Calculated properties

Crystal  Symmetry  Case  Method  Remark  Result  lab value
TiNbGa2As2  P4mm  on the lattice of TiNbSi2As2  PBEsol  -  lowest zone-center optical phonon frequency (negative if imaginary) 97.35 cm^-1  -
Li₂BaSnTe₂Se₂  Fmm2, orthorhombic  -  r2SCAN  -  lowest zone-center optical phonon frequency (negative if imaginary) 52.28 cm^-1; mean clamped-ion dielectric constant 5.890; n∞ (orientational average) 2.427  -
ZrS3  P21/m  +0.75% uniaxial strain along [100]  HSE06+D3(BJ)  -  computed electronic band gap 1.90 eV  unstrained ZrS3 (monoclinic, P21/m): optical gap 2.17 eV (single crystal, optical transmission)
ordered Sn₀.₃₇₅Si₀.₁₂₅Ge₀.₅  Cm, monoclinic  [001] axis strained uniaxially by +3%  GFN1-xTB (tight binding)  without LO-TO splitting  top zone-centre optical mode 303 cm^-1  -
Ca₂ZnO₂Br₂  C2/m, monoclinic  -  r2SCAN  -  heat of formation -2.42 eV per atom  -
Ti₆Al₃C₂N  Cm, monoclinic  -  PBEsol  -  density of states within about 0.4 eV of the Fermi energy 0.443 states/eV per atom; G_Hill 117.7 GPa; VRH Young's modulus 279.5 GPa; highest Γ-point phonon frequency of the simulation cell 696.7 cm^-1; ΔH_mix relative to Ti₂AlN (R3m) and Ti₂AlC (R3m) -8.896 meV/atom; polycrystalline Poisson's ratio ν (Hill average) 0.187  -
CsLiCdO₂  C2/m, monoclinic  -  WC  -  me* 0.32 m_0  -
Pb₂CdS₂Se  P3m1, trigonal  -  PET-MAD-S 1.6 (machine-learned potential)  without LO-TO splitting  top zone-centre optical mode 236 cm^-1  -
NiTi  P21/m  -  PBEsol  -  lattice parameter along the a axis 2.883 Å; b lattice parameter 3.969 Å; lattice parameter c 4.858 Å; calculated density 6.659 g/cm^3; mean nearest-neighbour distance 2.511 Å; cell angle beta (conventional cell) 107.0 °  a = 2.885, b = 4.12, c = 4.622 Å (powder, X-ray diffraction, on the paper's own axes), density 6.45 g/cm³ (martensite)
CaIrRuSn2  I-4m2  -  LDA  -  lowest zone-center optical phonon frequency (negative if imaginary) 60.43 cm^-1  -
Na4BaSb2  R-3m  -  MVS  -  computed lowest direct band-gap energy E_dir 1.983 eV  -
ideal beta-cristobalite germanium oxide  -  -  evGW0@r²SCAN  -  computed electronic band gap 7.11 eV  GeO2 (rutile, P42/mnm): band gap 4.68 eV
Ti₄NiPd  Cmmm, orthorhombic  -  r2SCAN  -  heat of formation -0.36 eV per atom  -
BeZn₄S₃Te₂  R3m, rhombohedral  +2% biaxial strain parallel to (101̄0)  N12-SX  -  computed electronic band gap 1.23 eV  -
IrPdSi₂  Pmn2₁, orthorhombic  -  PBEsol  -  Debye temperature (elastic) 424.0 K  -
galena (PbS)  Fm-3m  -  HSE06  -  computed electronic band gap 0.86 eV  band gap 0.41 eV (cubic, 298 K)
FeIr3  I4/mmm  -  HSE06  -  computed electronic band gap 0.00 eV  -
delafossite CuInO2  R-3m  -  LDA  without LO-TO splitting  top zone-centre optical mode 684 cm^-1  highest zone-centre phonon 678 cm⁻¹ (3-layer polytype, powder, Raman)
tungsten disulphide (WS₂)  P6₃/mmc, hexagonal  in the WSe₂ lattice  evGW@r²SCAN  -  computed electronic band gap 1.19 eV  unstrained WS2 (P63/mmc): band gap 1.35 eV (indirect)
SnNI  P4/nmm, tetragonal  in the CeNI lattice  LDA+U  -  density of states within about 0.2 eV of the Fermi energy 0.762 states/eV per atom  -
zinc-blende strontia  F4̄3m, cubic  -  WC  -  computed lowest direct band-gap energy E_dir 3.389 eV  SrO (NaCl structure, Fm-3m): smallest direct gap 5.79 eV (2 K, at X)
Sc₂YAlN₄  P4mm, tetragonal  -  MACE-MPA-0 (machine-learned potential)  -  lowest zone-center optical phonon frequency (negative if imaginary) -272.5 cm^-1  -
Cd4S3Se  I4/mmm  +1% uniaxial strain along [100]  r2SCAN  -  lowest zone-center optical phonon frequency (negative if imaginary) 47.31 cm^-1  -
TlTaF₆  R3̄m, rhombohedral  -  mBJ  -  computed electronic band gap 6.21 eV  -